How well do first-principles methods describe KTP-type KVO(PO4)?

Volume: calculated: r2SCAN+U 13.34 Å³/atom | lab: 13.35 Å³/atom (diffraction)